Calculated properties

orthorhombic Pt$_{3}$Mo (No. 59)
functional: DFT-r2SCAN
electronic DOS in a window of about ±0.2 eV centered on the Fermi energy: 0.657 states/eV per atom
modulus of rigidity (Hill average): 104.0 GPa
VRH-averaged elastic modulus E: 278.8 GPa
isotropic Poisson ratio (VRH): 0.340
aggregate compressional wave velocity V$_{P}$: 4.798 km s⁻¹
speed of sound (shear waves, polycrystal): 2.365 km s⁻¹

orthorhombic RhSrBaH$_{5}$ (No. 44), +2.4% uniaxial strain along [100], other dimensions held
functional: vdW-DF-cx
computed E$_{g}$: 0.6 eV

orthorhombic Ga$_{3}$PAs$_{2}$ (No. 71), on the lattice of In3PAs2
functional: DFT-PBEsol
electronic DOS in a window of about ±0.2 eV centered on the Fermi energy: 0.637 states/eV per atom

tetragonal AlRb$_{3}$F$_{6}$ (No. 139)
functional: GW (G₀W₀@HSE06)
computed E$_{g}$: 9.8 eV

rhombohedral MnAgSe$_{2}$ (No. 160)
functional: SCAN
electronic DOS in a window of about ±0.2 eV centered on the Fermi energy: 0.323 states/eV per atom
average Fermi velocity: 4.072 10⁵ m/s
DOS spin polarization near E$_{F}$: 100 %
maximum site-projected spin moment: 3.852 Bohr magnetons

monoclinic AlGa$_{4}$In$_{3}$P$_{8}$ (No. 6), +2.25% shear strain between [100] and [010]
functional: DFT-PBEsol
electron band mass: 0.12 mₑ

orthorhombic V$_{2}$NbSi$_{6}$ (No. 21), on the lattice of NbV2Ge6
functional: DFT-r2SCAN
computed E$_{g}$: 0.0 eV

tetragonal MnLi$_{2}$SiSe$_{4}$ (No. 121), +1.5% biaxial strain in the (001) plane
functional: AM05
maximum site-projected spin moment: 4.249 Bohr magnetons

tetragonal Cd$_{2}$AgV (No. 123)
functional: DFT-r2SCAN
heat of formation: 0.1 eV per atom

monoclinic Mn$_{8}$PtPdCo$_{2}$ (No. 12)
functional: DFT-PBEsol
remark: doubtful
electronic DOS in a window of about ±0.4 eV centered on the Fermi energy: 1.049 states/eV per atom
DOS spin polarization near E$_{F}$: -0.51 %
maximum site-projected spin moment: 2.200 Bohr magnetons

Mn2Ni3Au3 (Pmmm)
functional: DFT-r2SCAN
magnetic moment: 1.2 μ_B/atom

tetragonal VCu$_{2}$NaS$_{4}$ (No. 111), on the lattice of NaCu2VSe4
functional: SCAN
remark: doubtful
harmonic average of the effective mass of holes over crystal directions: 0.871 mₑ

Ba2Mn3Sb2O2 (I4/mmm)
functional: DFT-PBEsol
electronic DOS in a window of about ±0.2 eV centered on the Fermi energy: 0.481 states/eV per atom
DOS spin polarization near E$_{F}$: 0.30 %
maximum site-projected spin moment: 3.788 Bohr magnetons
expt.: ordered moment 3.56 μB (single crystal, for Mn, 6 K, single-crystal neutron diffraction)

Ti2Ta2Nb2C3 (C2/m), +0.75% biaxial strain in the (001) plane
functional: rev-vdW-DF2
electronic DOS in a window of about ±0.2 eV centered on the Fermi energy: 0.553 states/eV per atom
strain energy per atom: 2.137 meV/atom
avg. in-plane stress (+ = tension): 2.802 GPa

trigonal InAlCo$_{2}$ (No. 164)
functional: MACE-MPA-0 (machine-learned potential)
heat of formation: -0.2 eV per atom

K6ZnCdH10 (I-42m), -1% biaxial strain in the (001) plane
functional: PET-OMat-S (machine-learned potential)
strain energy per atom: 0.325 meV/atom
avg. in-plane stress (+ = tension): -0.284 GPa

tetragonal CuIrO$_{4}$ (No. 109)
functional: DFT-HSE06
electronic DOS in a window of about ±0.4 eV centered on the Fermi energy: 0.222 states/eV per atom

trigonal Ni$_{2}$CoHf$_{3}$Si$_{3}$ (No. 156), +4.5% uniaxial strain along [0001], other dimensions held
functional: DFT-r2SCAN
average nearest-neighbor distance ⟨d$_{NN}$⟩: 2.462 Å
shortest Ni nearest-neighbour distance: 2.399 Å
longest Ni–X distance (X = first-shell neighbor): 3.335 Å

GeAl2S4 (C2/m)
functional: PET-MAD-S 1.6 (machine-learned potential)
heat of formation: -0.9 eV per atom

AlO (Imm2), -2% biaxial strain in the (010) plane
functional: DFT-PBEsol
mean atomic volume: 14 Å³/atom

cubic Cu$_{4}$CoNb (No. 216), -3% biaxial strain in the (001) plane
functional: DFT-r2SCAN
mean atomic volume: 12 Å³/atom

orthorhombic BiSn$_{4}$Ga$_{2}$As (No. 39)
functional: DFT-HSE06
remark: doubtful: it includes the strain energy of another functional's geometry
configurational energy (I$\bar{4}$ ordering taken as zero): 12.83 meV/atom

CaY2ZrO6 (R3)
functional: DFT-r2SCAN
computed E$_{g}$: 5.2 eV

Co2MnGa (P4/mmm), started as P4/mmm (form 2)
functional: DFT-r2SCAN
crystallographic density D$_{x}$: 8.737 g/cc
average nearest-neighbor distance ⟨d$_{NN}$⟩: 2.465 Å
a: 3.992 Å
c-axis lattice parameter: 2.892 Å
minimum distance from Co to any other atom: 2.465 Å